{"formula": "HfPd2In intermetallic", "sg": "#123", "xc": "r2SCAN", "density of states within about 0.2 eV of the Fermi energy [states/eV per atom]": 0.458, "mean magnitude of the group velocity on the Fermi surface [10⁵ m/s]": 4.604, "Voigt–Reuss–Hill shear modulus [GPa]": 37.75, "Hill-averaged Young's modulus [GPa]": 103.1, "elastic stiffness constant C11 [GPa]": 175.0, "elastic stiffness constant C12 [GPa]": 123.3}
{"formula": "Ir5Au intermetallic", "sg": "#65", "xc": "LDA", "density of states within about 0.2 eV of the Fermi energy [states/eV per atom]": 1.301}
{"formula": "Ga4BN2P3", "sg": "#160", "xc": "MS-PBEl", "density of states within about 0.2 eV of the Fermi energy [states/eV per atom]": 0.068}
{"formula": "yttrium carbide (Y3C2)", "sg": "#166", "case": "in the unit cell of Y3O2", "xc": "r2SCAN", "density of states within about 0.2 eV of the Fermi energy [states/eV per atom]": 0.434}
{"formula": "Co3IrNi2 intermetallic", "sg": "#10", "xc": "optB88-vdW+SOC", "density of states within about 0.2 eV of the Fermi energy [states/eV per atom]": 1.269, "max. atomic spin moment ms [μB]": 1.611, "maximum absolute local orbital moment [μB]": 0.087}
{"formula": "IrCo3Ag intermetallic", "sg": "#160", "xc": "PBEsol", "remark": "doubtful", "density of states within about 0.2 eV of the Fermi energy [states/eV per atom]": 1.227}
{"formula": "Mg6NiGa2 intermetallic", "sg": "#189", "xc": "LDA", "remark": "doubtful", "density of states within about 0.2 eV of the Fermi energy [states/eV per atom]": 0.363}
{"formula": "ordered ZrSi1.5Ge0.5", "sg": "#38", "case": "in the unit cell of W2Si3Ge", "xc": "BEEF-vdW", "density of states within about 0.2 eV of the Fermi energy [states/eV per atom]": 0.531}
{"formula": "AuAg2Sn4 intermetallic", "sg": "#12", "xc": "mBEEF", "density of states within about 0.2 eV of the Fermi energy [states/eV per atom]": 0.378}
{"formula": "ZrRuFeAl intermetallic", "sg": "#216", "xc": "PBEsol", "density of states within about 0.2 eV of the Fermi energy [states/eV per atom]": 0.977, "mean magnitude of the group velocity on the Fermi surface [10⁵ m/s]": 2.570, "spin polarization near the Fermi level [%]": -54.17, "Voigt–Reuss–Hill shear modulus [GPa]": 88.00, "Hill-averaged Young's modulus [GPa]": 228.0, "elastic stiffness constant C11 [GPa]": 300.4}
{"formula": "MoCo4Al5", "sg": "P4/mmm", "case": "-3% biaxial strain in the (100) plane, other dimensions held", "xc": "MS-PBEl", "density of states within about 0.2 eV of the Fermi energy [states/eV per atom]": 0.520}
{"formula": "L12 ZrIr3", "sg": "Pm-3m", "xc": "OFR2", "density of states within about 0.2 eV of the Fermi energy [states/eV per atom]": 0.693, "mean magnitude of the group velocity on the Fermi surface [10⁵ m/s]": 5.139}
{"formula": "Ti3Sn intermetallic", "sg": "#221", "xc": "WC", "remark": "doubtful: the average over energy may be far from the value at the Fermi level itself, and can even change the other way", "density of states within about 0.2 eV of the Fermi energy [states/eV per atom]": 1.496}
{"formula": "Rb2TlScCl6", "sg": "P4/mmm", "xc": "rev-vdW-DF2", "density of states within about 0.2 eV of the Fermi energy [states/eV per atom]": 0.173}
{"formula": "AgCuCl6", "sg": "R-3", "case": "at 1.5 GPa", "xc": "GFN1-xTB (tight binding)", "density of states within about 0.2 eV of the Fermi energy [states/eV per atom]": 0.582}
{"formula": "Ca2InBi5", "sg": "I4/mmm", "xc": "vdW-DF2", "density of states within about 0.2 eV of the Fermi energy [states/eV per atom]": 0.614}
{"formula": "Cd2Al intermetallic", "sg": "#71", "xc": "OFR2", "density of states within about 0.2 eV of the Fermi energy [states/eV per atom]": 0.335, "mean magnitude of the group velocity on the Fermi surface [10⁵ m/s]": 12.41}
{"formula": "FeCo3Pt3 intermetallic", "sg": "#8", "case": "in the unit cell of FeCo3Ni3", "xc": "HISS", "density of states within about 0.2 eV of the Fermi energy [states/eV per atom]": 0.271, "spin polarization near the Fermi level [%]": -20.50, "max. atomic spin moment ms [μB]": 3.195}
{"formula": "yttrium copper sulfide (Y2Cu2S)", "sg": "#187", "xc": "OFR2", "density of states within about 0.2 eV of the Fermi energy [states/eV per atom]": 0.578}
{"formula": "MnGe", "sg": "P213", "case": "+1% biaxial strain in the (111) plane", "xc": "HSE06", "density of states within about 0.2 eV of the Fermi energy [states/eV per atom]": 0.453, "spin polarization near the Fermi level [%]": -8.87, "max. atomic spin moment ms [μB]": 3.225, "experimental value": "unstrained MnGe (B20 cubic, P213): ordered moment = 1.83 μB (for Mn, 10 K, neutron powder diffraction)"}
{"formula": "RuCu3Al6", "sg": "P3m1", "xc": "mBEEF", "density of states within about 0.2 eV of the Fermi energy [states/eV per atom]": 0.197}
{"formula": "La2AuCu intermetallic", "sg": "#26", "xc": "BLYP", "density of states within about 0.2 eV of the Fermi energy [states/eV per atom]": 0.795}
{"formula": "Co4Ni3Ga", "sg": "I4/mmm", "xc": "PBEsol", "density of states within about 0.2 eV of the Fermi energy [states/eV per atom]": 1.182, "spin polarization near the Fermi level [%]": -64.71, "max. atomic spin moment ms [μB]": 1.461, "orbital magnetic moment of the most magnetic element [μB]": 0.080}
{"formula": "zirconium oxide (Zr3O)", "sg": "#167", "case": "under biaxial strain of +2% in the (11-20) plane", "xc": "HSE06", "density of states within about 0.2 eV of the Fermi energy [states/eV per atom]": 0.274, "elastic strain energy [meV/atom]": 10.34, "mean biaxial stress (tension positive) [GPa]": 4.361}